First-principles data

formula & symmetry & system & functional & remark & result & measured \\
\hline
AlCoPtZr & F$\bar{4}$3m & - & PBEsol & not the ground state & largest spin moment on one atom 1.208 μB & - \\
CoC$_2$N$_2$S$_2$ & C2/m & under an applied pressure of 1 GPa & HSE06 & - & largest spin moment on one atom 2.567 μB & CoC2N2S2 (C2/m) at ambient pressure: ordered moment 3.02 μB (for Co, 1.5 K, neutron powder diffraction) \\
cubic MnZrF6 & Fm-3m & - & TPSS & - & largest spin moment on one atom 4.629 μB & - \\
RuLaBa$_2$O$_6$ & P$\bar{1}$ & +1% (100) biaxial strain, out-of-plane dimension fixed & r2SCAN+rVV10 & not the ground state & largest spin moment on one atom 1.824 μB; energy relative to the unstrained cell 2.834 meV/atom; mean in-plane stress, positive in tension 2.850 GPa & unstrained RuLaBa2O6 (P-1): ordered moment 1.96 μB (powder, for Ru, neutron diffraction) \\
VFeF6 & R-3 & -2% biaxial strain in the (0001) plane & HSE12 & - & largest spin moment on one atom 4.321 μB; energy relative to the unstrained cell 1.053 meV/atom; mean in-plane stress, positive in tension -0.638 GPa & - \\
InVSbF$_6$ & P3 & - & SCAN+rVV10 & - & largest spin moment on one atom 2.654 μB & - \\
CeNaS$_2$ & R$\bar{3}$m & - & HSE06 & - & largest spin moment on one atom 0.982 μB & - \\
Pr2Ti2O5S2 & I4/mmm & - & HISS & - & largest spin moment on one atom 1.926 μB & - \\
SbCrF6 & R-3 & - & PBEsol+U & - & largest spin moment on one atom 2.902 μB & - \\
PdIrBaO$_6$ & P312 & (0001) in-plane biaxial strain of -1.6% & LAK & - & largest spin moment on one atom 1.596 μB & - \\
LiRuF6 & R-3 & - & r2SCAN+SOC & - & largest spin moment on one atom 2.166 μB; largest orbital moment on one atom, in size 0.033 μB & - \\
rhombohedral bismuth ferrite & - & (10$\bar{1}$0) in-plane biaxial strain of -2% & r2SCAN & - & largest spin moment on one atom 3.866 μB; energy relative to the unstrained cell 4.511 meV/atom; mean in-plane stress, positive in tension -3.067 GPa & unstrained BiFeO3 (R3c): ordered moment 3.75 μB (for Fe) \\
Mn$_4$BeSe$_2$Te$_3$ & Cm & - & r2SCAN & not the ground state & largest spin moment on one atom 4.574 μB & - \\
In$_2$Cu$_2$Co & P3m1 & under an applied pressure of 8 GPa & r2SCAN & doubtful & largest spin moment on one atom 1.432 μB & - \\
ZnVBr$_4$ & C2/m & lattice parameters set to VCdBr$_4$ values & r2SCAN+rVV10 & - & largest spin moment on one atom 2.698 μB & - \\
Cu$_3$BaO$_4$ & Cmmm & +3% axial strain in the [001] direction & HSE06 & doubtful & largest spin moment on one atom 0.645 μB & - \\